NaAs₃ (R-3m, #166) by DFT (r2SCAN) => formation energy 0.24 eV per atom
fcc iridium, ε_biax = +3% in the (001) plane by DFT (LDA) => resistivity times mean free path, ρλ (in the basal plane) 3.564 10⁻¹⁶ Ω m², resistivity times mean free path, ρλ (along c) 4.061 10⁻¹⁶ Ω m², energy relative to the unstrained cell 49.55 meV/atom, mean in-plane stress, positive in tension 18.38 GPa
VRuSi (F-43m, #216) by DFT (r2SCAN) => bulk modulus 197 GPa
B1 strontium oxide, external pressure of 12 GPa by HSE06@PBE => calculated band gap 4.95 eV; vs lab value: SrO (Fm-3m) at ambient pressure: band gap = 5.8 eV
BeZn₂Se₃ (I-4m2, #119) by DFT-PBEsol (remark: without LO-TO splitting) => highest zone-center phonon 509 cm⁻¹; vs lab value: BeZn2Se3 (alloy, F-43m): highest zone-centre phonon = 466 cm⁻¹ (Raman backscattering)
C15 ZrMo₂ (Fd-3m, #227) by DFT-PBE => density of states within about 0.2 eV of the Fermi level 0.566 states/eV per atom
cubic zirconium nitride by WC => volume 11.8 Å³ per atom; vs lab value: volume = 11.99 Å³/atom (diffraction)
alpha-nickel(II) sulfide (P6₃/mmc, #194), uniaxially strained by -2.4% along [1-100] by DFT (r2SCAN) => density of states within about 0.2 eV of the Fermi level 0.621 states/eV per atom, Drude plasma energy (mean over directions) 4.409 eV, resistivity times mean free path, ρλ (mean over directions) 11.00 10⁻¹⁶ Ω m², energy relative to the unstrained cell 1.680 meV/atom, uniaxial stress, positive in tension -1.846 GPa
niobium gallium carbide MAX phase (P6₃/mmc, #194) by DFT-PBEsol => density 7.836 g/cm³, mean distance to the nearest neighbour 2.329 Å, lattice constant a 3.118 Å, lattice constant c 13.47 Å, mean distance from the Ga site to its 12 nearest neighbours 2.963 Å; vs lab value: density = 7.73 g/cm³, a = 3.131 Å (Cr2AlC type)
CaP₆ (Pm-3m, #221) by DFT-PBEsol (remark: without LO-TO splitting) => highest zone-center phonon 497 cm⁻¹
KTaO3 (Pm-3m), -3.6% biaxial strain in the (001) plane by HSE06@PBE => calculated band gap 4.01 eV; vs lab value: unstrained KTaO3 (Pm-3m): band gap = 3.6 eV (powder, diffuse reflectance absorption spectroscopy)
Ru3Cu (P-6m2) by DFT (r2SCAN) => volume 13.2 Å³ per atom